{"compound": "tetragonal CsRbCd2As2", "space_group": "P4mm", "method": "PET-MAD-S 1.6 (machine-learned potential)", "V/N [Å³/atom]": 31.0}
{"compound": "orthorhombic perovskite MgTiO3", "space_group": "Pnma", "method": "r²SCAN+rVV10", "formation energy per atom [eV atom⁻¹]": -3.22, "observed": "MgTiO3 (R-3): formation enthalpy = -1570 kJ/mol (298 K, Kubaschewski's thermochemical tables)"}
{"compound": "tetragonal LaIr5Al2", "space_group": "I4/mmm", "method": "HSE", "formation energy per atom [eV atom⁻¹]": -0.66}
{"compound": "triclinic SrB2ZrS3O3", "space_group": "P1", "method": "GGA-PBEsol", "remark": "doubtful", "harmonic average of the effective mass of holes over crystal directions [m_e]": 3.307}
{"compound": "orthorhombic HfAuIn", "space_group": "Cmcm", "method": "LDA", "near-Fermi-level density of states (DOS, window half-width ≈ 0.2 eV) [states/eV per atom]": 0.420}
{"compound": "tetragonal HfAu2", "space_group": "I4/mmm", "method": "r²SCAN", "remark": "doubtful", "electrical resistivity at 300 K [uOhm cm]": 52.9}
{"compound": "trigonal BaCaZn2In2", "space_group": "P-3m1", "method": "LDA", "near-Fermi-level density of states (DOS, window half-width ≈ 0.2 eV) [states/eV per atom]": 0.452}
{"compound": "cubic AuIn2", "space_group": "Fm-3m", "system": "under uniaxial strain of +1.6% in the [111] direction, other dimensions fixed", "method": "LDA", "near-Fermi-level density of states (DOS, window half-width ≈ 0.2 eV) [states/eV per atom]": 0.342, "average band velocity magnitude at E_F [10⁵ m/s]": 11.63}